Simulation summary

Q: What does PBE give for cubic BN (F-43m) ((001) plane strained biaxially by +2%, remaining dimensions unchanged)?
A: The calculated direct band gap is 8.387 eV.
Experiment gives BN (hexagonal layered, P63/mmc) a smallest direct gap of 6.36 eV (film, 300 K, photocurrent excitation spectroscopy).